Calculated properties

Crystal	Space group	Case	Theory	Remark	Result	experiment
tetragonal CuAsSe₂	P4̄m2	-	PBEsol	-	theoretical density 5.511 g/cm³; average nearest-neighbor distance 2.459 angstrom; unit-cell edge length a 4.395 angstrom; lattice parameter c 4.625 angstrom; shortest distance between copper and a neighbouring atom 2.433 angstrom	-
Mo3TlTe3	P63/m	-0.8% uniaxial strain along [0001]	PBEsol	-	unit-cell edge length a 9.451 angstrom; lattice parameter c 4.525 angstrom; theoretical density 8.303 g/cm³; average nearest-neighbor distance 2.840 angstrom; shortest Te nearest-neighbour distance 2.811 angstrom; maximum first-shell Te–neighbour separation r_max 2.844 angstrom	unstrained Mo3TlTe3 (P63/m): a = 9.44, c = 4.59 Å
ilmenite-type sodium metabismuthate	-	at 4.5 GPa	PET-MAD-S 1.6 (machine-learned potential)	-	volume per atom 13.4 Å³ per atom	NaBiO3 (R-3) at ambient pressure: volume = 14.30 Å³/atom (diffraction)
hexagonal HfTaNb₂N₄	P6̄m2	P6̄m2 ordering, 20% unlike pairs	r²SCAN	-	volume per atom 10.9 Å³ per atom	-
Ba2Si	Fm-3m	-0.75% biaxial strain in the (001) plane	PBEsol	-	theoretical density 4.232 g/cm³; average nearest-neighbor distance 3.379 angstrom; shortest Ba nearest-neighbour distance 3.379 angstrom; maximum first-shell Ba–neighbour separation r_max 3.379 angstrom; out-of-plane strain normal to (001) 0.371 %	-
rhombohedral CuSbOSe	R3m	-	GW (G0W0@PBE)	-	theoretical smallest valence-to-conduction band gap at the same k-point 1.544 eV	-
Si3CGe2	Imm2	+3% biaxial strain in the (001) plane	PBEsol	-	maximum first-shell C–neighbour separation r_max 2.087 angstrom; out-of-plane strain normal to (001) -2.577 %	-
trigonal ordered Cd₀.₅Zn₀.₅O	P3m1	under uniaxial strain of +2% in the [0001] direction, other dimensions fixed	PET-OMat-S+D3(BJ) (machine-learned potential)	-	total energy per atom referenced to zero strain 3.425 meV per atom; longitudinal stress in uniaxial tension (+) or compression (−) 3.797 GPa	-
cubic BaFeO₃	Pm3̄m	strained +1.5% in shear between [001] and [110]	WC	-	magnetization M 0.72 μB per atom	unstrained BaFeO3 (cubic perovskite, Pm-3m): saturation moment per atom = 0.7 μB (powder, in a saturating field, magnetisation)
monoclinic TiWNi₄	C2/m	(010) biaxial strain, ε = +2%	r²SCAN	-	mean density of states in a window of roughly ±0.2 eV centred on E_F 0.660 states/eV per atom	-
tetragonal ZrGeO₄ (zirconium orthogermanate)	I4̄m2	at 2 GPa	PBEsol	doubtful	hole effective mass m_h* harmonically averaged over directions 5.091 m_e	-
tetragonal AgIn	P4/mmm	(100) biaxial strain, ε = +0.5%	PBEsol	-	mean density of states in a window of roughly ±0.2 eV centred on E_F 0.331 states/eV per atom; mean carrier speed at the Fermi energy 11.84 10⁵ m/s; total energy per atom referenced to zero strain 0.269 meV per atom; average in-plane stress (tensile positive) 0.089 GPa	-
trigonal ordered Hg₀.₅Zn₀.₅Te	P3m1	-	PBEsol	-	lowest zone-center optical phonon frequency (negative if imaginary) 22.26 cm^-1	-
monoclinic ScAl₃O₆	Cm	(100) biaxial strain, ε = +3.6%	PBEsol	-	electron effective mass m* 0.70 m_e	-
tetragonal LaMn₂Ge₂	I4/mmm	ferromagnetic (100) sheets with alternating magnetization	PBEsol	-	volume per atom 18.0 Å³ per atom	-
tetragonal lead(II) titanate	P4mm	-	MACE-MPA-0+D3(BJ) (machine-learned potential)	-	volume per atom 13.4 Å³ per atom	volume = 12.68 Å³/atom (298 K, diffraction)
tetragonal Fe₂PtNi₅	P4/mmm	-	SevenNet-l3i5 (machine-learned potential)	without LO-TO splitting	top zone-centre optical mode 252 cm^-1	-
tetragonal CSi₉	I4̄	-	r²SCAN	doubtful	electron effective mass m* 0.27 m_e	-
InGa2AlSb4	Pm	-	PET-OMAD-S (machine-learned potential)	-	ΔH_f -0.10 eV/atom	-
B20 MnSi	P213	-1.5% biaxial strain in the (001) plane	PBE	-	magnetization M 0.48 μB per atom	unstrained MnSi (P213): saturation moment per atom = 0.2 μB (below Curie temperature)
rhombohedral Ti₂CSi	R3̄m	-	PET-MAD-S 1.6 (machine-learned potential)	-	K_0 145 GPa	-
Sb3Al3P5As	Pmm2	-	MACE-MPA-0 (machine-learned potential)	without LO-TO splitting	top zone-centre optical mode 370 cm^-1	-
rhombohedral CdSnPBi	R3m	-	PBEsol	without LO-TO splitting	top zone-centre optical mode 298 cm^-1	-
rhombohedral MoCoNiSi₃	R3m	(0001) biaxial strain, ε = -0.8%	PET-OMAD-S (machine-learned potential)	-	total energy per atom referenced to zero strain 1.603 meV per atom; average in-plane stress (tensile positive) -2.360 GPa	-